First-principles data

NbIrGa5 [P4/mmm], at 10 GPa
functional: DFT (r2SCAN)
lattice parameter a: 4.110 Å
c lattice constant: 6.363 Å
ρ: 9.791 g/cm^3
average distance from each atom to its closest neighbor: 2.548 Å
shortest bond length from Ga to its first coordination sphere: 2.472 Å
distance from Ga to its farthest first-shell neighbor: 2.906 Å

C10H16N2O2 [P-1]
functional: r²SCAN+D3(BJ)
lattice parameter a: 5.534 Å
b: 6.748 Å
c lattice constant: 7.065 Å
ρ: 1.368 g/cm^3
average distance from each atom to its closest neighbor: 1.089 Å
shortest bond length from C to its first coordination sphere: 1.083 Å
experiment: a = 5.706, b = 6.76, c = 7.077 Å (single crystal, 150 K, single-crystal X-ray diffraction, on the paper's own axes)